First-principles data

ordered Ge0.2Si0.8C (I-4m2, tetragonal), ε = +2.4% along [110], all other strain components zero / GFN1-xTB (tight binding) (remark: doubtful) / hole conductivity effective mass (directional harmonic mean): 0.688 mₑ
AlB2-type NbB2, uniaxially strained by -2% along [0001] / rev-vdW-DF2 / electronic DOS in a window of about ±0.2 eV centered on the Fermi energy: 0.317 states/eV per atom / mean Fermi velocity ⟨vF⟩: 8.484 10⁵ m/s
pyrite-type PdS2 / DFT-PBE (remark: without LO-TO splitting) / highest phonon wavenumber at q = 0 (without LO–TO splitting): 437 1/cm; vs observed: PdS2 (Pbca): highest zone-centre phonon 482 cm⁻¹ (film, 10 nm, polarized Raman)
ordered Ge0.5Sn0.5O2 (P63mc, hexagonal), lattice parameters set to GeTiO4 values / DFT (r2SCAN) / electron effective mass: 0.38 mₑ
PdFe (P-6m2, hexagonal) / DFT-PBEsol / lowest optical phonon frequency at Γ (imaginary shown as negative): 126.5 1/cm
CaC2-type YC2 / DFT-PBEsol / lowest optical phonon frequency at Γ (imaginary shown as negative): 339.7 1/cm
Ba2GaFeO4F2 (I4/mmm, tetragonal) / DFT-PBE (remark: doubtful: it includes the strain energy of another functional's geometry) / formation energy from the elements: -2.33 eV/atom
GeSb2Te4 (R3m, rhombohedral), applied [1-100]–[11-20] shear of +5.4% / rev-vdW-DF2 / strain energy: 8.026 meV atom⁻¹ / shearing stress: 1.471 GPa
CuZnO2 (P3m1, trigonal) / DFT-PBEsol (remark: without LO-TO splitting) / highest phonon wavenumber at q = 0 (without LO–TO splitting): 485 1/cm
Li6CSe (P-6m2, hexagonal) / MACE-MPA-0 (machine-learned potential) / elastic constant C44: 18.51 GPa / isotropic Poisson ratio (VRH): 0.306 / polycrystalline longitudinal sound velocity: 5.580 km/s / speed of sound (shear waves, polycrystal): 2.951 km/s / θD^el: 417.6 K
ordered W0.25Mo0.75 (P-1, triclinic) / DFT-PBE (remark: doubtful: it includes the strain energy of another functional's geometry) / relative energy E_rel (reference: P2/m ordering): -1.024 meV atom⁻¹
CrTaS4 (Cmmm, orthorhombic) / SevenNet-l3i5 (machine-learned potential) / formation energy from the elements: -0.71 eV/atom
PdAu3Ag (P3m1, trigonal) / DFT-PBE / mean atomic volume: 19.9 Å³ per atom
Li4NbFe3O8 (C2/m, monoclinic) / DFT (r2SCAN) / highest spin magnetic moment among all atomic sites: 3.920 μ_B
Ge2Sn3S5Se5 (P3m1) / rev-vdW-DF2 / calculated Eg: 0.19 eV
GeSi7C8 (P3m1), +1% uniaxial strain along [0001] / r2SCAN+rVV10 / calculated smallest direct gap: 3.718 eV